r2SCAN gives Ba3ZrSn2O9 [P-3m1] a volume per atom of 14 Å³ per atom.

r2SCAN gives In2GaAl3N6 [P31m] (uniaxial strain ε = +2.4% along [0001]) a conduction-band effective mass of 0.19 m_e.

PBE0@PBE gives ordered W0.5Mo0.5Se2 [P-6m2] ((0001) plane strained biaxially by +1.6%) a calculated bandgap energy of 1.8 eV. In the lab, W0.5Mo0.5Se2 (monolayer, P63/mmc) shows an optical gap of 1.63 eV (monolayer, 12 K, photoluminescence).

WC predicts that AgOsCa2O6 [Fm-3m] has a calculated bandgap energy of 0.0 eV.